First-principles data

According to PBE+D3(BJ), a 2D slab of ordered In0.5Ga0.5Se [C2/m] (number of layers: 1) has a mean distance to the nearest neighbour of 2.573 Å, a height between the outermost atoms of 3.489 Å, a lattice constant a of 3.910 Å and a lattice constant b of 10.52 Å.
According to AM05, niobium arsenide [I41md] (remark: doubtful: it includes the strain energy of another functional's geometry) has a formation energy of -0.75 eV per atom.
According to MS2, the (100) surface of stishovite (SiO2) [P42/mnm] (10.5 Å film) has an ionization energy of 8.85 eV. In the lab, SiO2 (amorphous) shows an ionisation energy of 9.4 eV.
At the GGA-PBEsol level, LiTiO2 [I41/amd] shows a density of states within about 0.2 eV of the Fermi level of 0.296 states/eV per atom.
At the GGA-PBEsol level, GaAl3PAs3 [Pm] shows a volume of 22.2 Å³ per atom.
According to r²SCAN, D022 titanium trialuminide (remark: doubtful: it includes the strain energy of another functional's geometry) has a formation energy of -0.44 eV per atom. Experiment gives it a formation enthalpy of -148 kJ/mol (at 298 K, by direct reaction calorimetry).
According to PBE+D3(BJ), a sheet of TlGaS2 [P3m1] (1 layer) has a cleavage energy of 0.35 J/m².
At the GGA-PBEsol level, neutral Sn on the Si site (Sn_Si) (site 4 of 6) in Si3GeSn2 [P1] (vs. pure elements, 24 atoms/cell) (remark: doubtful) shows a formation energy of 0.00 eV.
According to revPBE, the (010) facet of MnP-type palladium monogermanide [Pnma] (slab thickness = 5.4 Å) has a work function of 4.19 eV.
According to MACE-MPA-0 (machine-learned potential), the (11-20) facet of NbSi2C3 [P3m1] (slab thickness = 7.9 Å) has a surface energy of 2.01 J/m².
According to GGA-PBE, a thin film exposing the (11-20) face of yttrium orthoaluminate (thickness ~11 Å, S replacing the outermost O atoms) has a mean distance to the nearest neighbour of 1.996 Å, a height between the outermost atoms of 11.23 Å and a distance from a replaced site to the nearest atom of the rest of the film of 2.305 Å.
At the GGA-PBE level, Al incorporated on the Zn sublattice (Al_Zn) (site 4 of 4) in MgCuZn4O6 [P3m1] (25% Al doping) (remark: doubtful: the cells may differ in a second way, such as a distortion that only some of them made, so their differences needn't come from the stated change) shows a density of states within about 0.4 eV of the Fermi level of 0.142 states/eV per atom.